Computed values

compound  space group  system  experimental value  functional  remark  result
ordered Sn0.5Si2.5N4  Pm, no. 6  -  -  r²SCAN  -  crystal density 3.896 g/cm^3; mean nearest-neighbour distance 1.748 Å; a 7.718 Å; b 2.985 Å; length of lattice vector c 7.854 Å; angle β between the conventional lattice vectors a and c 119.0 °
KSbF6  Fm-3m, no. 225  -  -  r²SCAN  -  lowest optical phonon frequency at Γ (imaginary shown as negative) -34.95 cm-1
Hg4LaCd  P4/mmm  -  -  HSE  -  mean density of states in a window of roughly ±0.2 eV centred on EF 0.489 states/eV per atom
LaYPd2Ga2  P-3m1, no. 164  -  -  GGA-PBEsol  -  formation energy -0.8 eV atom⁻¹
Sc4TiC4  I4/m  -  -  HISS  -  mean density of states in a window of roughly ±0.2 eV centred on EF 0.413 states/eV per atom
In3NAs2  P3m1  +1% biaxial strain in the (10-10) plane  -  r²SCAN  -  mean density of states in a window of roughly ±0.2 eV centred on EF 0.111 states/eV per atom; energy relative to the unstrained structure 1.642 meV per atom; mean in-plane stress σ∥ (positive = tensile) 1.114 GPa
ordered YOBr0.5I0.5  P4mm, no. 99  -  -  MACE-MPA-0+D3(BJ) (machine-learned potential)  doubtful: it relaxed to a cell whose proportions differ from the given one's by over 8%; without LO-TO splitting  top zone-centre optical mode 506 cm-1
Li2GeO3  P2_12_12_1, no. 19  -  Li2GeO3 (Cmc21): volume = 10.66 Å³/atom (diffraction)  r2SCAN+D3(BJ)  -  volume 11 Å^3/atom